According to PBEsol+D3(BJ), a freestanding sheet of tellurite (O₂Te) (1L) has a calculated Eg^dir of 2.541 eV. When O2Te (Pbca) is measured, the band gap is 3.66 eV (nanostructure, 2 layers, scanning tunnelling spectroscopy).